SevenNet-l3i5 (machine-learned potential) predicts that HfZrCrN3 (space group Imm2, #44) (remark: without LO-TO splitting) has an ω_max(Γ) of 746 1/cm.

DFT (PBE) gives Li2SrTaNbO7 (space group Cmmm, #65) a theoretical electronic band gap of 1.7 eV.

DFT (PBE) gives γ-cobalt orthosilicate a spin polarization ratio near the Fermi energy of -99.53 % and a maximum spin magnetic moment on a single atom of 2.552 μ_B. In experiments on Co2SiO4 (olivine, Pnma), the ordered moment is 3.86 μB (single crystal, for Co, 2.5 K, Co1 site (0,0,0), total moment, single-crystal neutron diffraction).

rSCAN predicts that HfTiV2O8 (space group C222) (-1.5% biaxial strain in the (010) plane) has a cell volume per atom of 12 Å³ per atom.

DFT (PBEsol) gives Na2Hf3Cl8 (space group R3m, #160) (fixed Na2Ti3Cl8 cell) (remark: doubtful: the gap is so narrow that the bands may be inverted) an electron effective mass m* of 0.99 m₀.

DFT (PBE) gives 2H-zinc selenide (under biaxial strain of +0.75% in the (0001) plane) an electron effective mass m* of 0.09 m₀. As measured, unstrained ZnSe (F-43m) has an electron mass of 0.16 m_e (zone-centre band edge, estimated for 0 K).

DFT (PBE) predicts that PbTi2SnO6 (space group P4/mmm, #123) (at 1.5 GPa) has a theoretical Eg (direct) of 1.246 eV.

DFT (PBE) gives an atomically thin sheet of cadmium fluoride (CdF2) (biaxial in-plane strain ε = +2%) an ionization energy of 8.7 eV.

DFT (PBEsol) gives TiPtAl2 (space group Fm-3m) a formation energy per atom of -0.6 eV per atom.

PET-OMat-S (machine-learned potential) predicts that NbRu2Al (space group Fm-3m) has a longitudinal sound velocity vl (polycrystalline) of 6.465 km s⁻¹, a S-wave velocity of the polycrystalline material of 3.552 km s⁻¹ and a Debye temperature from elastic wave velocities of 479.4 K.

DFT (PBE) predicts that an atomically thin sheet of Bi2Se2Te (biaxial in-plane strain ε = -1.5%) has an E_vac − E_CBM of 4.7 eV.

DFT (PBEsol) predicts that Co4HfTiGe4 (space group Cmmm, #65) has a formation energy per atom of -0.4 eV per atom.

rVV10 predicts that Ga2NP (space group P-6m2, #187) (fixed Al2NP cell) has a wavenumber of the lowest-lying optical phonon at the Brillouin zone centre (negative if imaginary) of -227.6 1/cm.

revPBE gives TaNbVN3 (space group P3m1, #156) (remark: doubtful: it includes the strain energy of another functional's geometry) a formation energy per atom of -0.9 eV per atom.

DFT (PBEsol) predicts that ZrSSe (space group P3m1) has a theoretical Eg (direct) of 1.146 eV.

DFT-LDA predicts that MoSb (space group P63/mmc, #194) (fixed CrSb cell) has an electronic density of states near the Fermi level (within about 0.2 eV) of 1.000 states/eV per atom, a mean Fermi velocity ⟨vF⟩ of 3.436 10⁵ m/s and a maximum spin magnetic moment on a single atom of 0.000 μ_B.

SevenNet-l3i5 (machine-learned potential) gives ScTiC2 (space group R-3m, #166) (-1% [0001] uniaxial strain) a ΔE vs. the undeformed cell of 1.184 meV atom⁻¹ and an axial stress under uniaxial loading (tensile positive) of -3.325 GPa.

optB88-vdW gives Au (space group Fm-3m) an elastic tensor component C44 of 25.14 GPa, a Poisson's ratio from the Hill-averaged bulk and shear moduli of 0.443, a longitudinal sound velocity vl (polycrystalline) of 3.026 km s⁻¹, a S-wave velocity of the polycrystalline material of 0.969 km s⁻¹ and a Debye temperature from elastic wave velocities of 125.5 K. Measurements on it find a C44 of 42 GPa (cubic, single crystal, 296.5 K), a Poisson's ratio of 0.44 (annealed), a longitudinal speed of sound of 3280 m/s, or 3.28 km/s, a transverse speed of sound of 1.194 km/s and a Debye temperature of 165 K (compiled low-temperature limit).

MACE-MPA-0 (machine-learned potential) predicts that Pb2ZrTiO6 (space group Pmm2) (started as Pm) has a structural energy difference relative to the Pmm2 form of 0.00 meV atom⁻¹.

DFT (PBEsol) predicts that Nb2Ta2CN3 (space group Cmmm, #65) has a cell volume per atom of 11 Å³ per atom.

PBE+D3(BJ) gives ordered AlSe0.5S0.5 (space group R3m, #160) a harmonic mean of the directional hole effective masses of 0.514 m₀, a G_VRH of 19.78 GPa, a Young's modulus (Voigt–Reuss–Hill average) of 49.29 GPa, an elastic tensor component C11 of 103.1 GPa and an elastic tensor component C12 of 26.90 GPa.

DFT (PBE) predicts that CoNi3V8 (space group Pm-3m, #221) has a formation energy per atom of 0.4 eV per atom.

r2SCAN meta-GGA predicts that GeSi5 (space group P3m1) has a cell volume per atom of 21 Å³ per atom.

HSE03 gives Ti3SiO8 (space group P2/m, #10) (under biaxial strain of -2.4% in the (001) plane) a theoretical Eg (direct) of 2.862 eV.